Calculated properties

## CuTaO3 (#167)
DD-RSH-CAM results
theoretical VBM–CBM gap: 3.18 eV
lab value: band gap = 2.23 eV (powder, diffuse reflectance)

## Nb2FePtSn2 (#122)
HSE06 results
theoretical lowest direct band-gap energy E_dir: 1.268 eV

## CsLi2P (R-3m)
PET-OMat-S (machine-learned potential) results
C44: 2.12 GPa
Poisson's ratio ν_H in the Hill approximation: 0.298

## Mg4Nb2PdAu5 (#139)
PBEsol results
electronic density of states near the Fermi level (within about 0.4 eV): 0.473 states/eV per atom
arithmetic mean of the Voigt and Reuss shear moduli: 48.30 GPa
modulus of elasticity (Hill average): 128.1 GPa
frequency of the highest optical mode at Γ in the computed cell: 308.1 cm⁻¹
mixing energy relative to Mg2NbPd3 and Mg2NbAu3 in the P4/mmm structure: 1.291 meV atom⁻¹
Poisson's ratio ν_H in the Hill approximation: 0.326

## zinc-blende ZnTe, uniaxial [111] strain of -1.6%
r2SCAN results
ΔE vs. the undeformed cell: 1.901 meV atom⁻¹
uniaxial stress (tension positive): -1.327 GPa

## Hf2GeN (P63/mmc)
SevenNet-l3i5 (machine-learned potential) results
remark: without LO-TO splitting
highest optical phonon frequency at Γ: 412 cm⁻¹

## Al3P2As (#119)
TASK results
theoretical VBM–CBM gap: 2.39 eV

## Cd5SSeTe3 (#160)
Stillinger-Weber (force field) results
lowest optical-branch frequency at the BZ center (negative for an imaginary mode): 33.35 cm⁻¹

## BaSe3 (#113)
HSE06 results
theoretical VBM–CBM gap: 1.93 eV
lab value: band gap = 1.6 eV (powder, optical absorption edge)

## ScGaWO6 (#163)
PBEsol results
θ_D from elastic constants: 543.3 K

## TiSi3C4 (#115)
LDA results
V/N: 10.7 Å³/atom

## CdNbCu4 (#216)
PBEsol results
theoretical VBM–CBM gap: 0.00 eV

## NaSrInF6 (#149), in the unit cell of NaSrGaF6
SCAN results
theoretical VBM–CBM gap: 6.55 eV

## ordered Zr4Al0.5In0.5 (#83)
PBEsol results
aggregate compressional wave velocity V_P: 4.753 km/s
polycrystalline transverse sound velocity: 2.417 km/s
θ_D from elastic constants: 290.4 K

## wurtzite BeS (P63mc)
PBEsol results
compression modulus: 97 GPa
lab value: BeS (F-43m): bulk modulus = 105 GPa

## PtNi3O6 (#146)
r2SCAN results
theoretical VBM–CBM gap: 0.57 eV

## Ag3AuSn (Cm)
r2SCAN results
electronic density of states near the Fermi level (within about 0.4 eV): 0.263 states/eV per atom
frequency of the highest optical mode at Γ in the computed cell: 136.4 cm⁻¹
mixing energy relative to Ag4Sn and Au4Sn in the I4/m structure: -36.10 meV atom⁻¹

## Ti2HfNi (#123)
vdW-DF-cx results
theoretical VBM–CBM gap: 0.00 eV

## Hf2TiN2 (#166), +3.38% [0001]/[1-100] shear strain
PBEsol results
ΔE vs. the undeformed cell: 4.664 meV atom⁻¹
τ_shear: 3.164 GPa

## ZnCdSSe (#8), at p = 1 GPa
r²SCAN0 results
theoretical lowest direct band-gap energy E_dir: 3.123 eV
lab value: Cd0.5Zn0.5S0.5Se0.5 (wurtzite, P63mc): band gap = 2.43 eV (film, 300 K, optical transmission)

## HfRuIrAl (#216), uniaxial [111] strain of +1%
r2SCAN results
remark: without LO-TO splitting
highest optical phonon frequency at Γ: 287 cm⁻¹

## SrPd2In (#194), uniaxial [11-20] strain of +0.5%
r2SCAN results
unit-cell parameter a: 4.614 Å
c-axis length: 10.27 Å
mass density: 7.254 g/cm³
average nearest-neighbour interatomic distance: 2.810 Å
minimum first-shell coordination distance d_min of Sr: 3.098 Å
distance from strontium to the furthest atom in its first coordination sphere: 3.709 Å

## Hg5BeSe2Te4 (#156)
r2SCAN results
V/N: 31.3 Å³/atom

## Na2CdSnSe2S2 (#5)
r2SCAN results
avg. distance from S to its 4 NNs: 2.635 Å
avg. distance from Se to its 4 NNs: 2.738 Å

## orthorhombic SiS2, uniaxial [100] strain of +3%
LDA results
remark: doubtful: it relaxed to a cell whose proportions differ from the given one's by over 8%; without LO-TO splitting
highest optical phonon frequency at Γ: 621 cm⁻¹
lab value: unstrained SiS2 (bulk chain structure of edge-sharing tetrahedra, Ibam): highest zone-centre phonon = 630 cm⁻¹ (Raman)

## HfTiN2S (#107), (001) in-plane biaxial strain of -0.5%
r2SCAN results
remark: without LO-TO splitting
highest optical phonon frequency at Γ: 684 cm⁻¹

## ordered In0.8Ga0.2N (#71)
PBEsol results
remark: without LO-TO splitting
highest optical phonon frequency at Γ: 568 cm⁻¹

## Pb3SnS4 (Amm2), +1.6% biaxial strain in the (001) plane, other dimensions held
LDA (VWN) results
theoretical lowest direct band-gap energy E_dir: 0.909 eV

## In3Al2P3As2 (#160), at p = 1.5 GPa
PBE0 results
theoretical VBM–CBM gap: 2.22 eV

## half-Heusler LiZnN
PBEsol results
remark: without LO-TO splitting
highest optical phonon frequency at Γ: 483 cm⁻¹

## RbLiCl2 (P4/nmm)
PBEsol results
lowest optical-branch frequency at the BZ center (negative for an imaginary mode): 38.55 cm⁻¹
relative permittivity ε_r (electronic contribution, averaged over directions): 2.622
n_avg (long-wavelength limit, mean over directions): 1.619
optical birefringence (extraordinary minus ordinary): -0.019

## TiMnRhSi (#216)
HSE06 results
CBM effective mass: 0.53 m0